{"formula": "tetragonal Cs₂MoCl₄IBr", "sg": "I4mm", "xc": "PBEsol", "average volume per atom [A^3/atom]": 32}
{"formula": "tetragonal CuCr₂S₄ (copper thiochromite)", "sg": "I4₁/amd", "case": "+1% (001) biaxial strain", "xc": "SevenNet-0 (machine-learned potential)", "average volume per atom [A^3/atom]": 17, "lab value": "unstrained CuCr2S4 (Fd-3m): volume 16.88 Å³/atom (diffraction)"}